{"formula": "4H-Ge", "sg": "P63/mmc", "xc": "PW91", "remark": "without LO-TO splitting", "ω_max(Γ) [cm⁻¹]": 274, "lab value": "Ge (diamond, Fd-3m): highest zone-centre phonon = 300.7 cm⁻¹ (single crystal, 298 K, Raman scattering)"}
{"formula": "Hf2TaC3", "sg": "I4/mmm", "xc": "WC", "mean density of states in a window of roughly ±0.2 eV centred on EF [states/eV per atom]": 0.220}
{"formula": "GeAs2STe3", "sg": "Imm2", "xc": "DFT-PBE", "computed band gap [eV]": 0.00}
{"formula": "Lu6AuCd", "sg": "Pm-3", "xc": "AM05", "mean density of states in a window of roughly ±0.2 eV centred on EF [states/eV per atom]": 1.294}
{"formula": "NaLiBa6N2", "sg": "P-6m2", "xc": "DFT-r2SCAN", "remark": "doubtful: it includes the strain energy of another functional's geometry", "ΔHf [eV/atom]": -0.34}
{"formula": "KLaZr2O6", "sg": "I-42m", "case": "(100) plane strained biaxially by +1.5%", "xc": "DFT-PBE", "mh* (harmonic average over directions) [m₀]": 1.333}
{"formula": "ZrSiO4", "sg": "Pmc2_1", "xc": "SevenNet-0 (machine-learned potential)", "ΔHf [eV/atom]": -2.81, "lab value": "ZrSiO4 (I41/amd): formation enthalpy = -2024 kJ/mol (298 K, NIST-JANAF thermochemical tables)"}
{"formula": "SnSi4Ge5", "sg": "I-4", "xc": "DFT-r2SCAN", "ΔHf [eV/atom]": 0.03}
{"formula": "Ba2CuTeO6", "sg": "I4/mmm", "case": "+2% biaxial strain in the (110) plane", "xc": "DFT-PBEsol", "computed band gap [eV]": 0.00}
{"formula": "hexagonal close-packed Ni", "case": "ferromagnetic", "xc": "DFT-PBE", "net magnetic moment μ [Bohr magnetons per atom]": 0.64, "lab value": "Ni (Fm-3m): saturation moment per atom = 0.6 μB (bulk)"}
{"formula": "ordered Hf0.25Zr0.75Se2", "sg": "Amm2", "xc": "DFT-r2SCAN", "electron effective mass [m₀]": 0.61}
{"formula": "Ti2Ni2GeSi3", "sg": "Pm", "xc": "DFT-PBEsol", "mean density of states in a window of roughly ±0.2 eV centred on EF [states/eV per atom]": 0.627}
{"formula": "CuTiN2", "sg": "P6_3/mmc", "xc": "SevenNet-l3i5 (machine-learned potential)", "volume [Å³/atom]": 9.4}
{"formula": "RbKAl2F8", "sg": "Cmmm", "xc": "DFT-PBE", "computed minimum direct band gap [eV]": 7.299}
{"formula": "ordered Sc0.5Ga0.5N", "sg": "P-4m2", "xc": "DFT-PBE", "volume [Å³/atom]": 13.3}
{"formula": "Na2HCl", "sg": "R-3m", "case": "(0001) plane strained biaxially by +3%", "xc": "GW (G0W0@PBE)", "computed band gap [eV]": 6.36}
{"formula": "Pd", "sg": "Fm-3m", "case": "-2% biaxial strain in the (110) plane", "xc": "DFT-PBEsol", "computed band gap [eV]": 0.00, "lab value": "unstrained Pd (Fm-3m): band gap = 0 eV (a metal, no gap)"}
{"formula": "Hf4AlN3", "sg": "P63/mmc", "xc": "DFT-PBEsol", "mean density of states in a window of roughly ±0.4 eV centred on EF [states/eV per atom]": 0.230}
{"formula": "Sb8Te9", "sg": "R-3m", "xc": "r2SCAN+D3(BJ)", "remark": "doubtful: it includes the strain energy of another functional's geometry", "ΔHf [eV/atom]": -0.11}
{"formula": "Cs4PtNiH4", "sg": "P4/mmm", "xc": "DFT-PBEsol", "remark": "doubtful", "mh* (harmonic average over directions) [m₀]": 3.256}
{"formula": "TlGaSeTe", "sg": "Pm", "xc": "DFT-PBEsol", "volume [Å³/atom]": 27.5}
{"formula": "ordered PbS0.5Se0.5", "case": "two-dimensional crystal, in-plane strain: +0.5%, biaxial", "xc": "DFT-r2SCAN", "remark": "doubtful", "ionisation energy [eV]": 4.45}
{"formula": "Mn3Co3Sn2", "sg": "P-4m2", "case": "(001) plane strained biaxially by -1.6%", "xc": "rSCAN", "net magnetic moment μ [Bohr magnetons per atom]": 1.84}
{"formula": "antifluorite Li2O", "case": "(110) plane strained biaxially by +3.6%", "xc": "DFT-r2SCAN", "remark": "doubtful", "minimum optical phonon frequency ω_min at the Γ point (imaginary modes negative) [cm⁻¹]": 401.7}
{"formula": "PtPdSi2", "sg": "P21/m", "case": "+1.2% uniaxial strain along [001]", "xc": "DFT-PBEsol", "largest Pt–ligand distance in the first coordination shell [Å]": 2.934, "average transverse strain [%]": -0.432}
{"formula": "In2GaBAs4", "sg": "I-4", "xc": "DFT-PBEsol", "computed band gap [eV]": 0.46}
{"formula": "GeSi2N4", "sg": "Pm", "case": "[100] axis strained by +3%, remaining dimensions unchanged", "xc": "GFN1-xTB (tight binding)", "electron effective mass [m₀]": 0.83}
{"formula": "MgTe", "sg": "P6422", "xc": "DFT-PBEsol", "remark": "without LO-TO splitting", "ω_max(Γ) [cm⁻¹]": 295}
{"formula": "MgAl2S2Se2", "sg": "R-3m", "case": "(0001) plane strained biaxially by -2.4%", "xc": "PBE+D3(BJ)", "computed minimum direct band gap [eV]": 2.536}
{"formula": "BaSrHf2O6", "sg": "P4/mmm", "case": "[110] axis strained by +2.4%, remaining dimensions unchanged", "xc": "DFT-PBEsol", "computed minimum direct band gap [eV]": 3.713}
{"formula": "HfTi3O8", "sg": "C2/m", "case": "+2.4% biaxial strain in the (001) plane", "xc": "PET-OMat-S (machine-learned potential)", "volume [Å³/atom]": 11.4}
{"formula": "Mg2Cd3ZnTe6", "sg": "C222", "xc": "PET-OMAD-S (machine-learned potential)", "volume [Å³/atom]": 32.8}